Calculated properties

iron (Fe), (0001)-oriented film, roughly 10 Å in thickness, outermost Fe sites occupied by Ni by GGA-PBEsol (remark: doubtful) -> work function 5.05 eV
Zn2NbZr [Amm2, No. 38], (010) facet, slab thickness = 7.9 Å by GGA-PBE -> work function 3.49 eV
tetragonal iron monotelluride, atomically thin sheet, 2 ML by GGA-PBEsol -> work function 4.33 eV; vs lab value: FeTe (P4/nmm): work function = 4.43 eV (film, 10 layers, (001) face, UPS)
MoTaTe3Se, atomically thin sheet by GGA-PBEsol (remark: doubtful) -> work function 5.14 eV
YAl2N3 [P-3m1], (10-10) surface, 5.4 Å film by GGA-PBE -> work function 4.31 eV
NiFe2Ru [P4/mmm, No. 123], (110) facet, slab thickness = 4.2 Å by r²SCAN -> work function 4.78 eV
TaHfS2TeSe, atomically thin sheet by GGA-PBE -> work function 4.77 eV
NbTa2Ge3Si3 [C2, No. 5], (001) facet, slab thickness = 6.7 Å by GGA-PBE -> work function 4.11 eV